DFT results

Sc4O3Se3 (P2/m) | PBE | ρ: 4.010 g cm⁻³ | average distance from each atom to its closest neighbor: 2.271 Å | cell length a: 7.122 Å | unit-cell parameter b: 3.390 Å | lattice parameter c: 8.327 Å | lattice parameter β (conventional cell): 106.8 °
orthorhombic NiSi (Pnma, No. 62), under biaxial strain of +1.5% in the (001) plane | MACE-MPA-0 (machine-learned potential) | average volume per atom: 12.2 Å³/atom; vs experiment: unstrained NiSi (Pnma): volume 12.09 Å³/atom (diffraction)
GaSe, free-standing 2D crystal, uniaxial strain of +0.5% parallel to the shortest primitive vector | HSE06@PBE | calculated VBM–CBM gap: 2.74 eV
monoclinic Pb3ZrTi2O9 (Cm, No. 8), under biaxial strain of -0.5% in the (001) plane | PET-MAD-S 1.6 (machine-learned potential) | average volume per atom: 13.3 Å³/atom
ZrMn6GaSn5 (P-6m2) | PBE | average volume per atom: 16.9 Å³/atom
hexagonal HCdOCl (P63mc, No. 186), +1.2% [11-20] uniaxial strain | PBE | lowest zone-centre optic mode frequency (negative when imaginary): 11.26 cm⁻¹ | average ε∞: 3.477 | polarization-averaged long-wavelength refractive index: 1.865
monoclinic PtPd2NiSi4 (Pm, No. 6), under biaxial strain of +0.75% in the (001) plane | PBE | average volume per atom: 14.6 Å³/atom
cubic NaPb2O6I (Fm-3m, No. 225) | SevenNet-0 (machine-learned potential) | average volume per atom: 14.3 Å³/atom
monoclinic BaSnN2C2S2Cl2 (Pm, No. 6), under biaxial strain of +1.6% in the (001) plane | HSE06@PBE (remark: doubtful: the step to a band edge, which was taken from another method's bands, may not hold here) | calculated direct gap Eg,dir: 3.737 eV
orthorhombic LuGaSn (Imma, No. 74) | PBE+D3(BJ) | average volume per atom: 22.6 Å³/atom
PtCuAl2 (P3m1) | PBEsol (remark: without LO-TO splitting) | highest optical phonon frequency at Γ: 365 cm⁻¹
tetragonal Ba2TiSnO6 (P4/mmm, No. 123) | GLLB-SC | calculated direct gap Eg,dir: 3.852 eV
zinc-blende GaSb (F-43m) | r²SCAN | calculated VBM–CBM gap: 0.39 eV; vs experiment: band gap 0.7 eV (sphalerite)
GeSSe (P1) | PBEsol | formation energy: -0.28 eV per atom
tetragonal Ni3Al5 (P4/mmm, No. 123), under biaxial strain of +1% in the (001) plane | PET-MAD-S 1.6 (machine-learned potential) | average volume per atom: 12.8 Å³/atom
zinc-blende InAs (F-43m, No. 216), under biaxial strain of +2% in the (001) plane | PBE+D3 | average volume per atom: 29.6 Å³/atom; vs experiment: unstrained InAs (F-43m): volume 27.79 Å³/atom (diffraction)
rock-salt InN (Fm-3m) | rev-vdW-DF2 | density of states N(E) averaged over approximately EF ± 0.2 eV: 0.108 states/eV per atom
CaB6 (Pm-3m) | r²SCAN+rVV10 | average volume per atom: 10.1 Å³/atom; vs experiment: volume 10.17 Å³/atom (diffraction)
rhombohedral In2CTe (R3m, No. 160), under biaxial strain of +2% in the (0001) plane | PET-MAD-S 1.6 (machine-learned potential) | average volume per atom: 25.5 Å³/atom
orthorhombic RbAuSe (Cmcm, No. 63), [001], [010] shear strain component = +1.5% | PBEsol | calculated VBM–CBM gap: 1.64 eV
rhombohedral Ga2B3N4As (R3m, No. 160) | PET-MAD-S 1.6 (machine-learned potential) (remark: doubtful: it includes the strain energy of another functional's geometry) | formation energy: -0.60 eV per atom
NaCoNiF6 (P42nm) | r²SCAN | largest atomic spin magnetic moment: 3.200 μB
trigonal CdSnAs2 (P3m1, No. 156), P = 3 GPa | r²SCAN | density of states N(E) averaged over approximately EF ± 0.2 eV: 0.143 states/eV per atom
HfZr3O8 (Amm2), +0.5% biaxial strain in the (010) plane | PBE | calculated VBM–CBM gap: 4.05 eV